LiC5O4N2H3·H2O in P1 / HSE06+D3 / calculated E_gap: 4.22 eV
niobium ruthenium arsenide (NbRuAs) in P-62m / r2SCAN / calculated E_gap: 0.00 eV
B2CsO6Ta in Pmn21, start: r²SCAN / GW (G0W0@r2SCAN) / calculated E_gap: 5.87 eV
ilmenite-type O3SbTl / HSE06 / calculated E_gap: 3.26 eV
silver mercury iodide (Ag2HgI4) in I-4 / HSE06 / calculated E_gap: 2.23 eV; vs measured: Ag2HgI4 (I-4): band gap = 2.45 eV (nanostructure, diffuse reflectance)
silver sulfide (Ag2S) in P212121 / HSE06 / calculated E_gap: 0.08 eV; vs measured: Ag2S (P21/c): band gap = 0.92 eV
Ge2Li2Mg5Te8 in P-3m1 / HSE06 / calculated E_gap: 1.44 eV
intermetallic AcPdBi in P63mc / r2SCAN / calculated E_gap: 0.00 eV
Ba2Bi2O2S3 in C2/m / r2SCAN / calculated E_gap: 1.93 eV
Li3FeF6 in R3 / r2SCANh / calculated E_gap: 4.58 eV
Br6K2Se in Fm-3m / r2SCAN / calculated E_gap: 1.88 eV
Li2LuS4Sb in C2 / an optimally tuned hybrid with spin-orbit coupling / calculated E_gap: 1.19 eV
HgBr2 in P-3m1 / HSE06 / calculated E_gap: 2.65 eV; vs measured: HgBr2 (Cmc21): band gap = 3.3 eV
CoCrF4Li6O4 in P2/m / r2SCAN+U / calculated E_gap: 2.42 eV
ClCs3F5Rh in Cm / QSGW / calculated E_gap: 7.35 eV
GePbSe4Sr in Ama2 / G0W0 with spin-orbit coupling / calculated E_gap: 2.38 eV
sodium magnesium arsenide (NaMgAs) in P4/nmm / HSE06 / calculated E_gap: 1.83 eV
manganese thorium selenide (MnThSe3) in Cmcm / HSE06 / calculated E_gap: 1.38 eV
Cs4Sn2Bi3As in Cm / HSE06 / calculated E_gap: 0.95 eV
barium bismuth gold oxide (BaBiAuO2) in Cmcm / r2SCAN / calculated E_gap: 2.13 eV
intermetallic SrPd2Ga2 in I4/mmm / PBEsol / calculated E_gap: 0.00 eV
CuMg2TaO5 in Cm / r2SCAN / calculated E_gap: 2.48 eV
B5LaO9 in P21/c / r2SCAN / calculated E_gap: 5.42 eV
intermetallic Li3Pt2Bi2 in I-42d / r2SCAN / calculated E_gap: 0.00 eV